When Ru2LaGe2 (I4/mmm, no. 139) is calculated with DFT-PBEsol, the theoretical density is 8.813 g/cm³, the avg. NN distance rNN is 2.603 Å, the unit-cell parameter a is 4.270 Å, the lattice constant c is 10.05 Å and the average of the 4 shortest interatomic distances from the Ru site is 2.430 Å. As measured, it has a = 4.314, c = 10.129 Å (polycrystal, X-ray diffraction).

When In2LiPtTi2 (P-6m2, no. 187) is calculated with DFT-r2SCAN, the theoretical density is 8.389 g/cm³, the avg. NN distance rNN is 2.709 Å, the unit-cell parameter a is 4.599 Å, the lattice constant c is 5.698 Å and the average of the 11 shortest interatomic distances from the Li site is 2.890 Å.

When Cd2LiNaI6 (Cm, no. 8) is calculated with DFT-r2SCAN, the theoretical density is 4.380 g/cm³, the avg. NN distance rNN is 2.841 Å, the unit-cell parameter a is 19.60 Å, the b is 4.534 Å, the lattice constant c is 8.879 Å and the β (conventional cell) is 102.4 °.

When In3B2P4Sb (R3m, no. 160) is calculated with DFT-r2SCAN, the theoretical density is 4.934 g/cm³, the avg. NN distance rNN is 2.287 Å, the unit-cell parameter a is 3.489 Å, the lattice constant c is 58.59 Å and the average of the 4 shortest interatomic distances from the B site is 2.069 Å.

When PdCoB2 (Amm2, no. 38) is calculated with DFT-r2SCAN, the theoretical density is 8.607 g/cm³, the avg. NN distance rNN is 1.956 Å, the unit-cell parameter a is 3.051 Å, the b is 3.062 Å, the lattice constant c is 7.723 Å and the average of the 7 shortest interatomic distances from the Pd site is 2.278 Å.

We ran DFT-r2SCAN on Ag2Li2SeTe (P-6m2, no. 187) and found that its theoretical density is 5.685 g/cm³, its avg. NN distance rNN is 2.820 Å, its unit-cell parameter a is 4.613 Å, its lattice constant c is 6.914 Å and its average of the 12 shortest interatomic distances from the Li site is 3.176 Å.

We ran DFT-r2SCAN on WYbF6 (Fm-3m, no. 225) and found that its theoretical density is 5.213 g/cm³, its avg. NN distance rNN is 2.015 Å, its unit-cell parameter a is 8.434 Å and its average of the 6 shortest interatomic distances from the Yb site is 2.233 Å.

We ran DFT-r2SCAN on BiSbO4 (P1, no. 1) and found that its theoretical density is 8.048 g/cm³, its avg. NN distance rNN is 2.027 Å, its unit-cell parameter a is 5.007 Å, its b is 5.506 Å, its lattice constant c is 6.578 Å and its Bi–neighbour distance averaged over the 4 closest atoms is 2.179 Å.

We ran DFT-r2SCAN on SrSe (P63/mmc, no. 194) and found that its theoretical density is 4.417 g/cm³, its avg. NN distance rNN is 3.155 Å, its unit-cell parameter a is 4.356 Å, its lattice constant c is 7.623 Å and its average of the 6 shortest interatomic distances from the Se site is 3.155 Å. Experiment gives SrSe (Fm-3m) a density of 4.54 g/cm³.

We ran DFT-r2SCAN on AuNa2F (R-3m, no. 166) and found that its theoretical density is 6.782 g/cm³, its avg. NN distance rNN is 2.458 Å, its unit-cell parameter a is 3.128 Å and its average of the 3 shortest interatomic distances from the Na site is 2.277 Å.

When Mg2Cd2SSe3 (P3m1, no. 156) is calculated with DFT-HSE06, the theoretical density is 4.206 g/cm³, the avg. NN distance rNN is 2.560 Å, the unit-cell parameter a is 4.244 Å, the lattice constant c is 13.73 Å and the average of the 4 shortest interatomic distances from the Mg site is 2.566 Å.

We ran DFT-PBEsol on YScCTe (P-6m2) and found that its theoretical density is 5.797 g/cm³, its avg. NN distance rNN is 2.580 Å, its unit-cell parameter a is 3.662 Å, its lattice constant c is 13.49 Å and its average of the 6 shortest interatomic distances from the Te site is 3.005 Å.